Simulation summary

* LuInGa2O6 (space group R3): HSE03 computed band gap 3.57 eV
* gallium(II) sulfide, freestanding sheet, +0.5% uniaxial strain in its plane, at right angles to a shortest lattice vector: HSE06@PBE computed band gap 3.18 eV
* WMo2 (space group P-3m1), +1% biaxial strain in the (0001) plane, other dimensions held: LDA+SOC computed band gap 0.00 eV
* cubic BaSrHf2O6 (space group #225), -3.6% biaxial strain in the (001) plane, other dimensions held: HSE06@PBE computed band gap 5.47 eV
* trigonal In3P2As (space group #156), -0.75% biaxial strain in the (0001) plane: GW (G0W0@PBE) computed band gap 0.86 eV
* trigonal lanthanum aluminate (space group #156): LDA computed band gap 2.33 eV [observed: LaAlO3 (amorphous): band gap 5.6 eV]
* monoclinic ScGa3Al4N8 (space group #8): LDA computed band gap 3.09 eV
* hexagonal cadmium sulfide (space group #186), on the lattice of CdSe: PBEsol computed band gap 0.80 eV [observed: unstrained CdS (P63mc): band gap 2.4 eV (bulk)]
* SiGe (space group Cm): HSE06@PBE computed band gap 1.04 eV [observed: Si0.5Ge0.5 (alloy, amorphous): optical gap 1.45 eV (film, hydrogenated a-Si,Ge:H, about 50 at.% Ge, glow discharge, Tauc plot)]
* rutile HfO2 (space group P42/mnm): TPSS computed band gap 4.21 eV [observed: HfO2 (monoclinic, P21/c): band gap 5.7 eV]
* monoclinic ordered Al0.5Ga1.5O3 (space group #8), -0.75% biaxial strain in the (001) plane: LDA computed band gap 2.72 eV [observed: Al0.5Ga1.5O3 (alloy, monoclinic beta, C2/m): band gap 5.15 eV (film, XPS energy loss onset)]
* orthorhombic MgCuP (space group #62): LAK computed band gap 0.26 eV